Calculated properties

| Compound | Symmetry | System | Functional | Remark | Result | measured |
|---|---|---|---|---|---|---|
| RuWO5 | I4mm, #107 | - | MACE-MPA-0 (machine-learned potential) | - | V/N 17.7 Å³ per atom | - |
| TiWO5 | I4mm | - | r2SCAN | - | lattice constant a 5.144 Å; c-axis length 9.217 Å; mass density 4.244 g/cm^3; average nearest-neighbor distance 1.849 Å; shortest Ti–neighbor distance in the first coordination shell 1.872 Å; maximum first-shell Ti–neighbour separation r_max 1.891 Å | - |
| cubic SrRuO3 | Pm-3m | - | PBEsol | - | V/N 11.9 Å³ per atom | SrRuO3 (Pnma): volume 12.08 Å³/atom (diffraction) |
| BN | - | 2D slab, +2.4% uniaxial strain along the shortest lattice vector | HSEsol | doubtful: it includes the strain energy of another functional's geometry | total energy per atom referenced to zero strain 23.56 meV atom⁻¹ | - |
| CaPbSn2O6 | P4/mmm, #123 | under 10 GPa | PET-OMat-S (machine-learned potential) | - | V/N 13.0 Å³ per atom | - |
| GeSiO4 | Cmmm | on the lattice of SnSiO4 | PBEsol | doubtful | low-frequency dielectric constant 25.0 | - |
| Ag3In4 | I4/mmm, #139 | - | MACE-MPA-0 (machine-learned potential) | without LO-TO splitting | top zone-centre optical mode 129 cm⁻¹ | - |
| Mg7La | P4/mmm, #123 | +2% biaxial strain parallel to (001), zero out-of-plane strain | SevenNet-l3i5 (machine-learned potential) | - | total energy per atom referenced to zero strain 4.654 meV atom⁻¹; average in-plane stress (σxx + σyy)/2 (tensile > 0) 1.406 GPa | - |